Simulation summary

- zirconium disilicide (ZrSi2) (space group Cmcm, orthorhombic), (001) surface, 7.3 Å thick film: r²SCAN E_vac − EF 4.33 eV; vs observed: ZrSi2 (Cmcm): work function 4.1 eV
- (11-20) WC-type molybdenum phosphide surface, 6.4 Å thick film: GGA-PBE E_vac − EF 4.63 eV
- HfZrNbTe6 (space group Cm), sheet, 2 layers: PBE+D3(BJ) E_vac − EF 4.67 eV
- (100) MnP-type nickel monosilicide surface, 10.4 Å thick film: GGA-PBE E_vac − EF 4.83 eV; vs observed: NiSi (Pnma): work function 4.82 eV
- (11-20) Li2ZnSi3 surface (space group P3m1, trigonal), 6.1 Å thick film: GGA-PBEsol E_vac − EF 4.56 eV
- L10 NiFe (space group P4/mmm), (110) surface, 8.7 Å film: GGA-PBE E_vac − EF 4.38 eV
- SnGeHf2O6, point defect Nb_Hf in a sheet, 1/6 substitution: LDA (remark: doubtful) E_vac − EF 3.90 eV
- (110) bcc niobium metal surface, 9.2 Å thick film: optB86b-vdW E_vac − EF 4.70 eV; vs observed: work function 4.96 eV (single crystal, (110) face, Kelvin probe force spectroscopy)
- (111) fluorite-type AuGa2 surface, 14.3 Å thick film: GGA-PBE E_vac − EF 4.20 eV
- Ni3Sn3Bi (space group Cm), (010) surface, 6.1 Å film: r²SCAN+rVV10 E_vac − EF 4.51 eV
- (10-10) ordered Sc0.5In0.5N surface (space group R-3m, rhombohedral), 5.6 Å thick film: GGA-PBEsol E_vac − EF 4.62 eV
- (110) fluorite-type nickel disilicide surface, 3.8 Å thick film: LDA E_vac − EF 4.59 eV; vs observed: NiSi2 (Fm-3m): work function 5.03 eV